Calculations on GaAl3O6 (No. 146) (at 12 GPa) with SCAN yield a computed energy gap of 6.2 eV. When GaAl3O6 (alloy, R-3c) is measured, the band gap is 7.88 eV (film, XPS energy-loss onset).
With GW (G0W0 from LDA), we obtain for K2BrI (P4/mmm) a computed energy gap of 6.2 eV.